Calculated properties

formula & symmetry & system & functional & remark & result & lab value \\
\hline
hexagonal zinc selenide & - & (10-10) in-plane biaxial strain of -4.5% & HISS & - & computed direct gap Eg,dir 2.977 eV & unstrained ZnSe (wurtzite, P63mc): band gap 2.83 eV (300 K, direct) \\
Sr2CaCo3Si6 & C2/m, No. 12 & - & PBEsol & without LO-TO splitting & highest-frequency Γ mode without LO–TO splitting 392 cm^-1 & - \\
Cu2SbTe & P-6m2, No. 187 & - & MACE-MPA-0 (machine-learned potential) & - & formation enthalpy 0.01 eV/atom & - \\
InGaBAs3 & Cm, No. 8 & - & r2SCAN & - & electron effective mass m* 0.26 m₀ & - \\
wurtzite-stannite MgCu2SiSe4 & - & uniaxial strain ε = -1.2% along [010] & r2SCAN+D3(BJ)-ATM & - & computed bandgap energy 1.42 eV & - \\
TaIrTiAl & F-43m, No. 216 & - & r2SCAN & not the ground state; without LO-TO splitting & highest-frequency Γ mode without LO–TO splitting 318 cm^-1 & - \\
Ta5Ru & P4/mmm, No. 123 & - & PBEsol & - & room-temperature resistivity 12.7 μΩ·cm & - \\
beta-Ga2O3 & C2/m & - & PBEsol & - & mean atomic volume 10.6 A^3/atom & volume 10.44 Å³/atom (273 K, diffraction) \\
SnGe4SSe4 & R3m, No. 160 & uniaxial strain ε = -2% along [0001] & r2SCAN & without LO-TO splitting & highest-frequency Γ mode without LO–TO splitting 252 cm^-1 & - \\
InGaTe2 & P3m1, No. 156 & +2.4% biaxial (0001) strain at constant perpendicular cell length & r2SCAN+D3(BJ) & - & strain energy 9.454 meV per atom; average in-plane stress (σxx + σyy)/2 (tensile > 0) 1.806 GPa & - \\
LiNbS3 & R3c, No. 161 & - & BLYP & - & electron effective mass m* 0.77 m₀ & - \\
Ir3In2Al & P4/mmm & - & PET-OMat-S (machine-learned potential) & - & lowest q = 0 optical phonon frequency ν_opt (minus sign if imaginary) 53.52 cm^-1 & - \\
HfPtSe3Te & P3m1, No. 156 & (0001) in-plane biaxial strain of +0.75% & r2SCAN & doubtful: the gap is so narrow that the bands may be crossed or inverted & computed direct gap Eg,dir 0.847 eV & - \\
Cd3Zn2STe4 & Cm, No. 8 & (010) in-plane biaxial strain of -2.4% & HSE06 & - & cell length a 14.30 Å; cell parameter along the b axis 4.513 Å; unit-cell edge length c 10.56 Å; density 5.649 g/cm^3; avg. NN distance rNN 2.592 Å; d_min(Te–first shell) 2.629 Å & - \\
CrAl3 & I4/mmm, No. 139 & - & HISS & not the ground state; doubtful & mean atomic volume 15.3 A^3/atom & - \\
Li4CuSi & P4/mmm, No. 123 & - & PBEsol & - & ρλ figure of merit for c-axis transport 48.84 10⁻¹⁶ Ω m² & - \\